Simulation summary

GGA-PBEsol gives westerveldite (FeAs) a cell volume per atom of 12.9 Å³ per atom. Measurements on it find a volume of 13.82 Å³/atom (diffraction). LDA predicts that rhombohedral ordered Mg0.5Zn0.5Se in #160 ((0001)-plane biaxial strain: +0.75%) has a cell volume per atom of 23.7 Å³ per atom. PW91 gives cubic PdCd3 in #221 (uniaxial strain ε = +3% along [001]) a cell volume per atom of 19.4 Å³ per atom. Tersoff (force field) predicts that SiGe in Iba2 (+3.6% biaxial strain in the (001) plane) has a cell volume per atom of 20.4 Å³ per atom.